{"formula": "(H3O)2Sr(SO4)2", "sg": "R-3", "xc": "an optimally tuned hybrid with spin-orbit coupling", "calculated band gap [eV]": 10.4}
{"formula": "ilmenite-type NaMnCl3", "case": "bands: r2scan", "xc": "r2SCAN", "width W of the frontier d bands [eV]": 1.94, "strongest hopping in the frontier d bands [eV]": 0.121, "spread of the frontier d orbitals' levels [eV]": 1.68}
{"formula": "Rb2Fe3U2O10", "sg": "P1", "xc": "the learned potential PET-OMATPES (at r2SCAN+U's structures)", "height by a learned potential above the mixture, or above the other try [meV per atom]": 101, "pressure by a learned potential at DFT's cell [GPa]": -1.3}
{"formula": "Fe2VO5", "sg": "C2/c", "xc": "r2SCAN+U", "density [g/cm³]": 4.10, "energy above competing phases [meV/atom]": 49}
{"formula": "Ti2Nb2S5", "sg": "R3m", "xc": "r2SCAN+D4", "formation energy [eV/atom]": -1.5}
{"formula": "Mn6Fe3Se10", "sg": "C222", "xc": "r2SCAN", "density [g/cm³]": 4.57, "energy above competing phases [meV/atom]": 45, "states at Fermi level [per eV per atom]": 0.30}
{"formula": "Cr2FeCoAs2", "sg": "I-42d", "xc": "r2SCAN", "formation energy [eV/atom]": -0.1}
{"formula": "Rb2SbCl6", "sg": "C2/m", "xc": "r2SCAN", "density [g/cm³]": 3.13, "energy above competing phases [meV/atom]": 14, "cohesive energy [eV/atom]": 2.88}
{"formula": "Cs2VO2(AsO4)", "sg": "Pmc21", "case": "temperature: 1200", "xc": "PET-MAD, by classical dynamics at 300 K", "linear thermal expansion at 300 K in dynamics under a universal potential [10⁻⁶/K]": 39.3}
{"formula": "SrIn2Se4", "sg": "Cccm", "xc": "r2SCAN+rVV10", "magnetic moment [μB/atom]": 0.0}
{"formula": "NaBa2AgH6", "sg": "Fm-3m", "xc": "HSE06", "calculated least direct gap [eV]": 1.84}
{"formula": "daubréelite (FeCr2S4)", "measured": "volume 17.85 Å³/atom (diffraction)", "xc": "r2SCAN", "volume [Å³/atom]": 18}
{"formula": "TlCl3", "sg": "P63/m", "measured": "TlCl3 (monoclinic, C2/m): formation enthalpy -315 kJ/mol (298 K)", "xc": "r2SCAN+rVV10", "formation energy [eV/atom]": -0.8}
{"formula": "RaPbF6", "sg": "R-3m", "xc": "r2SCAN", "magnetic moment [μB/atom]": 0.0}
{"formula": "Li3BiF6", "sg": "Cc", "xc": "HSE06", "calculated least direct gap [eV]": 7.07}
{"formula": "MgHf3Os2Cu", "sg": "I4mm", "xc": "r2SCAN", "formation energy [eV/atom]": -0.4}